{"formula": "MoO3", "sg": "Cmcm", "xc": "SCAN", "remark": "doubtful: it includes the strain energy of another functional's geometry", "energy of formation [eV per atom]": -2.07, "experimental value": "MoO3 (Pnma): formation enthalpy = -745.3 kJ/mol (298 K, Kubaschewski thermochemical tables)"}
{"formula": "Al8As7Sb", "sg": "Pm", "case": "-2.4% uniaxial strain along [010]", "xc": "r2SCAN", "remark": "doubtful", "hole mass (harmonic mean over directions) [m_e]": 0.327}
{"formula": "triclinic PbC₂O₄ (lead oxalate)", "sg": "P-1, #2", "case": "+0.5% biaxial strain in the (001) plane", "xc": "rev-vdW-DF2", "volume [Å³ per atom]": 13.2}
{"formula": "FeNiO2", "sg": "C2/m", "xc": "SCAN", "largest spin moment on one atom [μB]": 3.493}